DFT results

Calculations on CaPbGeO$_5$ in C2/c with r²SCAN yield a volume of 13.6 Å³ per atom. With r2SCAN+rVV10, we obtain for Tl$_2$Hf(BO$_3$)$_2$ in R$\bar{3}$m a volume of 13.9 Å³ per atom. With r2SCAN+rVV10, we obtain for Tl$_2$PbPuSe$_4$ in P2/m a volume of 29.7 Å³ per atom. Calculations on Pu$_7$GeBr$_{12}$ in R$\bar{3}$ with r2SCAN+U yield a volume of 36.6 Å³ per atom. Calculations on RbLiLa2Se4 in Cmcm with r2SCAN+rVV10 yield a volume of 30.0 Å³ per atom. Calculations on MnNiRuGe in F$\bar{4}$3m with r²SCAN yield a volume of 12.9 Å³ per atom. With r2SCAN+U, we obtain for iron difluoride (FeF$_2$) in Pbca a volume of 11.3 Å³ per atom. Experiment gives FeF2 (P42/mnm) a volume of 12.17 Å³/atom (diffraction). Calculations on Ag$_2$IrBr$_4$F$_2$ in C2/m with r2SCAN+rVV10 yield a volume of 21.9 Å³ per atom. Calculations on CaLaSe2 in P4/mmm with r2SCAN+rVV10 yield a volume of 27.1 Å³ per atom. Calculations on NdP$_5$ in P2$_1$/m with r²SCAN yield a volume of 21.6 Å³ per atom. With r2SCAN+rVV10, we obtain for CsRb5H6 in C2/m a volume of 27.1 Å³ per atom. With r2SCAN+rVV10, we obtain for Ba2UTe4 in Pbam a volume of 40.2 Å³ per atom. Calculations on PbZnInBr$_5$ in C2/c with r2SCAN+rVV10 yield a volume of 34.4 Å³ per atom. With r2SCAN+rVV10, we obtain for RbGeSbBr$_6$ in P312 a volume of 36.5 Å³ per atom. Calculations on LiMgGa$_4$ in P$\bar{6}$m2 with r²SCAN yield a volume of 17.8 Å³ per atom. Calculations on monoclinic Li4PbPtO6 in C2 with r²SCAN yield a volume of 10.2 Å³ per atom. Calculations on C$_3$H$_5$CuIN$_3$S in P2$_1$/c with r2SCAN+rVV10 yield a volume of 13.1 Å³ per atom. Experimentally, it has a volume of 13.71 Å³/atom (293 K, diffraction). With r2SCAN+U, we obtain for PbHgMnO4 in Imma a volume of 14.3 Å³ per atom. Calculations on face-centered cubic neodymium with r²SCAN yield a volume of 35.5 Å³ per atom. In the lab, Nd (P63/mmc) shows a volume of 34.18 Å³/atom (diffraction). With r²SCAN, we obtain for Hf$_2$TaRu$_5$B$_2$ in P4/mbm a volume of 13.7 Å³ per atom. With r2SCAN+U+rVV10, we obtain for LiCoCl$_3$ in P2$_1$/m a volume of 22.4 Å³ per atom. Calculations on SrPdGa$_4$ in Pmma with r²SCAN yield a volume of 20.1 Å³ per atom. Calculations on YMg$_{11}$Ni in C2/m with r²SCAN yield a volume of 21.9 Å³ per atom. With r²SCAN, we obtain for Mg$_2$Ag$_7$ZnSb$_2$ in Cmmm a volume of 19.3 Å³ per atom. With r²SCAN, we obtain for YNi$_5$Al$_7$ in Imm2 a volume of 13.8 Å³ per atom. Calculations on Ca3Cu4Al2 in C2/m with r²SCAN yield a volume of 20.2 Å³ per atom. With r2SCAN+rVV10, we obtain for C$_{10}$H$_8$BrN in P2$_1$/c a volume of 10.1 Å³ per atom. With r2SCAN+rVV10, we obtain for lithium yttrium bromide (Li$_3$YBr$_6$) in C2/c a volume of 25.5 Å³ per atom. With r2SCAN+rVV10, we obtain for Dy2GeBr2 in P-3m1 a volume of 28.5 Å³ per atom. With r²SCAN, we obtain for LaPt2GeSb in P21/m a volume of 21.1 Å³ per atom. Calculations on Mg5Ga4Al4 in I4/m with r²SCAN yield a volume of 18.7 Å³ per atom. Calculations on Sc2Ni2Rh4P in I4/mmm with r²SCAN yield a volume of 14.4 Å³ per atom.